Calculated properties

Crystal; Symmetry; Functional; Result; measured
Bi2PrLi3; P-3m1; r²SCAN; "⟨V_Bader⟩(Li) 4.0 Å3; ⟨V_Bader⟩(Pr) 24.1 Å3; ⟨V_Bader⟩(Bi) 54.0 Å3"; -
Zn7Sb2O12; C2/c; r²SCAN; "⟨V_Bader⟩(Zn) 9.8 Å3; ⟨V_Bader⟩(Sb) 8.9 Å3; ⟨V_Bader⟩(O) 12.6 Å3"; -
C12H7Cl3; Cc; r2SCAN+SOC; band gap Eg including spin-orbit coupling (r2SCAN) 3.34 eV; -
C9H7BrCuN3O2; P-1; r2SCAN+rVV10; "principal component of the electric field gradient at the copper site 9.51 ×10²¹ V/m²; copper electric field gradient (EFG) asymmetry parameter 0.78; magnitude of e²qQ/h at the Cu site 50.6 MHz; position of the highest-frequency peak in the copper NQR spectrum 27.7 MHz; principal component of the electric field gradient at the bromine site -14.6 ×10²¹ V/m²; bromine electric field gradient (EFG) asymmetry parameter 0.82"; -
GdAg2CrO4; P-3m1; r2SCAN+U; conduction-band effective mass 1.00 m₀; -
ZnAg2P2S6; C2/c; r2SCAN+rVV10; calculated minimum direct band gap 2.28 eV; -
AgKCsBr3; P2_1/m; r2SCAN+rVV10; conduction-band effective mass 0.59 m₀; -
C11H9BrO4; P21; r2SCAN+rVV10; "distance to the convex hull 308 meV per atom; cohesive energy (E_coh) 5.00 eV/atom; ρ 1.92 g/cm3"; -
Pt2FeV; P4/mmm; r²SCAN; "Js 0.20 T; degree of spin polarisation at the Fermi energy -57 %"; -
CeFe2Cl8; C2/m; r2SCAN+U+rVV10; centre of gravity of the occupied Cl 3p states with respect to the top of the valence band -2.62 eV; -
PuAu2Zn3; P6/mmm; r²SCAN; "Js 0.62 T; degree of spin polarisation at the Fermi energy 66 %"; -
MnBi2Se4; C2/m; HSE06; calculated band-gap energy 1.46 eV; -
SnMg14Si; P-6m2; r²SCAN; ΔEf 0.01 eV/atom; -
C20H44N4NiO4P2S4; P-1; HSE06; "calculated minimum direct band gap 3.85 eV; calculated E_gap with SO coupling 3.83 eV"; -
Hf8Mg; I4/mmm; r²SCAN; "interband contribution to ε2 at 0.5 eV 89; interband contribution to ε2 at 0.75 eV 61; interband contribution to ε2 at 1 eV 47; interband contribution to ε2 at 1.25 eV 37; interband contribution to ε2 at 1.5 eV 28; interband contribution to ε2 at 2 eV 18"; -
Al9Ni3Ba2; C2/c; r²SCAN; "⟨V_Bader⟩(Ba) 23.5 Å3; ⟨V_Bader⟩(Ni) 22.6 Å3; ⟨V_Bader⟩(Al) 15.1 Å3"; -
UHgMgI6; P312; r2SCAN+rVV10; conduction-band effective mass 8.30 m₀; -
KCoMnS3; P21/m; r²SCAN; "3p-projected electron count per S site in the occupied bands 4.9; centre of gravity of the occupied S 3p states with respect to the top of the valence band -3.41 eV"; -
Bi3AgPt4Ba2; P-4m2; r2SCAN+rVV10; "bare intraband plasma frequency ħω_p 3.91 eV; minimum unscreened plasma energy over polarizations 3.04 eV; lowest plasmon energy ħω_pl 11.22 eV; solar-weighted absorptance of an optically thick sample 48 %; daylight transmission at 10 nm thickness 28 %; spectral width of the hyperbolic regime 0.00 eV"; -
Sr2CuB2O6; C2/m; HSE06; calculated minimum direct band gap 4.10 eV; -
TcCuO4Br; C2/m; r2SCAN+U; "4p-projected electron count per Br site in the occupied bands 5.2; centre of gravity of the occupied Br 4p states with respect to the top of the valence band -1.90 eV"; -
Bi2Ga3In2; C2/m; r2SCAN+rVV10; "⟨V_Bader⟩(In) 24.8 Å3; ⟨V_Bader⟩(Ga) 20.5 Å3; ⟨V_Bader⟩(Bi) 31.5 Å3"; -
AcZnLiF6; P312; r²SCAN; conduction-band effective mass 0.52 m₀; -
C22H34N2Ni2O20; P-1; r2SCAN+rVV10; B0 31 GPa; -
Rh3Ni4; I4/mmm; r²SCAN; "bare intraband plasma frequency ħω_p 6.55 eV; minimum unscreened plasma energy over polarizations 5.38 eV; −ε′/ε″ (633 nm) 0.78; solar-weighted absorptance of an optically thick sample 24 %; daylight transmission at 10 nm thickness 16 %; spectral width of the hyperbolic regime 0.00 eV"; -
In2AuMg4; I4/mmm; r²SCAN; "G 23.9 GPa; E-modulus 62.3 GPa; Poisson's ratio (μ) 0.31; ρ 5.60 g/cm3; K 53.4 GPa; AU 0.16"; -
MnAgCaCl6; P-31c; r2SCAN+U; ΔEf -1.59 eV/atom; -
Ir4TbB4; P4_2/n; r²SCAN; "optical reflectivity R at 450 nm 45 %; optical reflectivity R at 550 nm 49 %; optical reflectivity R at 633 nm 47 %; optical reflectivity R at 650 nm 47 %"; -
InPdKCl6; P312; r2SCAN+rVV10; magnetic moment 0.00 μB per atom; -
YP5O14; P1; r²SCAN; mean atomic volume 12.7 Å³ per atom; YP5O14 (Pnma): volume 12.38 Å³/atom (296 K, diffraction)
YEr2K3S6; C2/m; r2SCAN+rVV10; "dNN(Er–S) 2.73 Å; dNN(Y–S) 2.75 Å; dNN(K–S) 3.14 Å"; -
Mn2Li2Cl7; C2/m; r2SCAN+U+rVV10; "principal component of the electric field gradient at the lithium site 0.107 ×10²¹ V/m²; lithium electric field gradient (EFG) asymmetry parameter 0.91; magnitude of e²qQ/h at the Li site 0.104 MHz; position of the highest-frequency peak in the lithium NQR spectrum 0.059 MHz; principal component of the electric field gradient at the manganese site -3.35 ×10²¹ V/m²; manganese electric field gradient (EFG) asymmetry parameter 0.83"; -